PBEsol gives LaPdP in I41md a lowest q = 0 optical phonon frequency ν$_{opt}$ (minus sign if imaginary) of 75.93 cm-1.
r²SCAN gives ScYNa₂Se₂S₂ in P2/m, monoclinic a computed band-gap energy of 2.1 eV.
r²SCAN gives ZnMg$_6$Si in Pm-3 an enthalpy of formation of 0.0 eV atom⁻¹.
r²SCAN predicts that TiHf$_3$Zr$_4$Ge$_4$ in I-42m has a computed band-gap energy of 0.0 eV.
LDA gives InAu$_2$ in I4/mcm a volume per atom of 20 Å3/atom.
r²SCAN gives HfSr$_6$O$_8$ in Fm-3m (remark: without LO-TO splitting) a highest Γ-point phonon frequency of 582 cm-1.
PET-OMat-S (machine-learned potential) gives InAuSc$_2$ in P4/mmm (at 0.5 gigapascals) a volume per atom of 21 Å3/atom.
TPSSh gives Cd$_2$Mg$_4$TeSe$_5$ in P1 a computed band-gap energy of 2.6 eV.
PBEsol predicts that ScZnAgSe$_3$ in Cm (cell parameters taken from AgZnGaSe$_3$) (remark: without LO-TO splitting) has a highest Γ-point phonon frequency of 318 cm-1.
optB88-vdW predicts that SrPdAs in P63/mmc has an electronic density of states near the Fermi level (within about 0.2 eV) of 0.779 states/eV per atom.
r2SCAN-L gives SnSr$_2$BaN in P4/mmm an enthalpy of formation of -0.7 eV atom⁻¹.
PBEsol gives PbBiVO5 in P-1 (-0.5% uniaxial strain along [001]) a lowest q = 0 optical phonon frequency ν$_{opt}$ (minus sign if imaginary) of 42.98 cm-1, an orientationally averaged electronic relative permittivity ε$_r$,∞ of 5.368 and a directionally averaged long-wavelength refractive index of 2.317.
In the lab, Li3TaO4 (alloy, Fm-3m) shows a smallest direct gap of 4.95 eV (diffuse reflectance). DD-PBE0 predicts that Li3TaO4 in C2/m has a computed smallest valence-to-conduction band gap at the same k-point of 4.870 eV.
HSE06 gives Hg2SiS4 in I-42m a volume per atom of 25 Å3/atom.
r²SCAN gives AlGaIn₂P₄ in Cm, monoclinic a volume per atom of 23 Å3/atom.
r²SCAN predicts that HfY$_2$Mg$_3$ in P4/mmm has an enthalpy of formation of 0.0 eV atom⁻¹.
TASK predicts that Li$_2$NaRbS$_2$ in P4mm has a reciprocal of the direction-averaged inverse hole effective mass of 1.274 m_0.
optB88-vdW predicts that LaPt4Al3 in R-3m (+0.75% biaxial strain in the (11-20) plane) has an electronic density of states near the Fermi level (within about 0.2 eV) of 0.277 states/eV per atom.
PET-OMAD-S (machine-learned potential) gives Sn$_3$Ru$_6$TaZr$_2$ in Cmmm (remark: without LO-TO splitting) a highest Γ-point phonon frequency of 239 cm-1.
r²SCAN predicts that 2H-carborundum in P6$_3$mc (strained +3% in shear between [1-100] and [0001]) has an average nearest-neighbour interatomic distance of 1.875 Å, a shortest C–neighbor distance in the first coordination shell of 1.873 Å and a maximum first-shell C–neighbour separation r$_{max}$ of 1.897 Å.
As measured, unstrained GaN (P63mc) has a band gap of 3.4 eV (bulk). HSE06 gives wurtzite gallium(III) nitride in P6$_3$mc (strained +2.25% in shear between [11-20] and [1-100]) a computed smallest valence-to-conduction band gap at the same k-point of 3.132 eV.
PET-OMat-S (machine-learned potential) gives Hg$_2$Mg$_2$SeTe$_3$ in P-4m2 a stiffness matrix element C44 of 15.35 GPa, a Poisson's ratio ν$_H$ in the Hill approximation of 0.357, a longitudinal acoustic velocity (polycrystalline average) of 3.005 km/s, a transverse acoustic velocity v$_T$ in polycrystalline form of 1.418 km/s and a θ$_D$ from elastic constants of 146.5 K.
PBE0 predicts that GaIn$_5$P$_6$ in C222 has a computed band-gap energy of 2.1 eV.
r²SCAN predicts that InAgI$_4$ in I-4 (at 3 gigapascals) (remark: without LO-TO splitting) has a highest Γ-point phonon frequency of 188 cm-1.
PBEsol gives AlGa$_2$Ir$_3$ in P4/mmm (+1.5% isotropic strain within the (001) plane) (remark: doubtful: the average over energy may be far from the value at the Fermi level itself, and can even change the other way) an electronic density of states near the Fermi level (within about 0.2 eV) of 0.481 states/eV per atom.
PBEsol gives GaLiNiBa in R3m an enthalpy of formation of -0.2 eV atom⁻¹.
SevenNet-0 (machine-learned potential) gives Heusler AlRu$_2$Nb (uniaxial strain ∥ [111]: +1.5%) (remark: without LO-TO splitting) a highest Γ-point phonon frequency of 270 cm-1.
PBEsol gives CuMgKSe$_2$ in P2/c a CBM effective mass of 0.34 m_0.
PET-OMat-S (machine-learned potential) gives Ti$_2$LiC in Cm a volume per atom of 15 Å3/atom.
r²SCAN predicts that RhMgRbH$_6$ in F-43m (remark: without LO-TO splitting) has a highest Γ-point phonon frequency of 1920 cm-1.
LDA predicts that Al$_2$Pd$_4$Mg$_3$ in P-3m1 has an electronic density of states near the Fermi level (within about 0.2 eV) of 0.367 states/eV per atom.
r²SCAN predicts that Nb$_3$Sr$_2$KO$_{10}$ in P4/mmm (remark: without LO-TO splitting) has a highest Γ-point phonon frequency of 946 cm-1.